First-principles data

At the r²SCAN level, NaMgF<sub>3</sub> in Im-3 shows a net magnetic moment of 0.00 μB per atom.
At the r²SCAN level, ZrTiBe4 in F-43m shows a largest atomic moment of 1.14 μB, a magnetisation of 0.38 T, a size of the spin polarisation at Fermi level of 39 % and a lead of parallel spins over the best other order of 39 meV per magnetic atom.
At the r²SCAN level, Mn<sub>10</sub>Ir<sub>16</sub>P<sub>3</sub> in P4/mmm shows a volume of 13.8 Å³ per atom.
At the r²SCAN level, CrB-type NbB shows a volume of 11.4 Å³ per atom. When NbB (Cmcm) is measured, the volume is 11.39 Å³/atom (diffraction).
According to r²SCAN, cubic perovskite SrCrO<sub>3</sub> in Pm-3m has a density of 5.63 g/cm³, a cohesive energy of 5.44 eV/atom and a states at Fermi level of 0.45 per eV per atom.
According to an optimally tuned hybrid (PBE-based), ilmenite NaBiO<sub>3</sub> has a tuned share of exact exchange at short range of 19.4 % and a spread of the Wannier function that it's tuned on of 0.91 Å².
At the r²SCAN level, KBiTi2O6 in Pmm2 shows a calculated band gap of 3.14 eV. In experiments on K0.5Bi0.5TiO3 (alloy, P4mm), the optical gap is 3.01 eV (ceramic, direct, UV-visible).
According to r²SCAN+rVV10, TiTcS<sub>2</sub>Br<sub>2</sub> in P-1 has a net magnetic moment of 0.00 μB per atom.
According to r²SCAN, Mn<sub>2</sub>Ni<sub>4</sub>GaAl in P4/mmm has a density of 7.65 g/cm³, an energy above competing phases of 0 meV/atom, a cohesive energy of 4.39 eV/atom and a states at Fermi level of 0.36 per eV per atom.
At the RPBE level, KBe<sub>4</sub>SbO<sub>7</sub> in P6<sub>3</sub>mc (compare: mixture) shows a volume in RPBE of 9.46 Å³ per atom and a formation energy in RPBE of -2.113 eV per atom.
According to r²SCAN with spin-orbit coupling, Rb<sub>2</sub>BaOsO<sub>6</sub> in R-3 has a spin splitting at the valence edge in r2SCAN of 0.000 meV, a Rashba coefficient of the valence edge in r2SCAN of 0.00 eV Å, a spin splitting at the conduction edge in r2SCAN of 0.000 meV, a Rashba coefficient of the conduction edge in r2SCAN of 0.00 eV Å and a valley splitting of the valence edge in r2SCAN of 0.000 meV.
According to r²SCAN+U, VOF in Pmn2<sub>1</sub> has a largest atomic moment of 1.54 μB, a magnetisation of 0.71 T and a lead of parallel spins over the best other order of 19 meV per magnetic atom.
According to r²SCAN+rVV10, ScBr<sub>3</sub> in R-3c has a formation energy of -1.88 eV per atom. Experiment gives ScBr3 (R-3) a formation enthalpy of -781.5 kJ/mol (298.15 K).
At the r²SCAN level, VMoO<sub>5</sub> in P4/n shows a net magnetic moment of 0.00 μB per atom.
At the r²SCAN level, NaAuS in Fddd shows a density of 6.13 g/cm³ and a cohesive energy of 3.27 eV/atom.
According to HSEsol, CsAuBrCl<sub>2</sub> in I4/mmm has a calculated band gap of 1.69 eV.
According to HSE, N<sub>2</sub>S<sub>3</sub>Cl in P-1 has a calculated band gap of 1.72 eV.
At the r²SCAN level, IrO<sub>3</sub> in R-3c shows a volume of 10.6 Å³ per atom.
At the GGA-PBE level, LaRhBi in Pnma shows a density of 9.98 g/cm³, an energy above competing phases of 21 meV/atom, a cohesive energy of 4.92 eV/atom and a states at Fermi level of 1.022 per eV per atom.
According to HSE, NH4Cu2F5 in Cc has a largest atomic moment of 0.83 μB and a magnetisation of 0.00 T.
According to r²SCAN+rVV10, AsSeI in C2/m has a formation energy of -0.18 eV per atom.
According to PBE with spin-orbit coupling, self-consistent, Ti<sub>2</sub>Co<sub>4</sub>SnSi in R-3m has a self-consistent anisotropy constant K in PBE of 0.21 MJ/m³ and a self-consistent anisotropy energy per magnetic atom in PBE of 0.033 meV.
At the r²SCAN level, KNiSnO<sub>4</sub> in C2 shows a density of 4.62 g/cm³, an energy above competing phases of 19 meV/atom and a cohesive energy of 4.46 eV/atom.
According to r²SCAN+rVV10, Li<sub>2</sub>RhCdIn in R-3m has a volume of 16.5 Å³ per atom.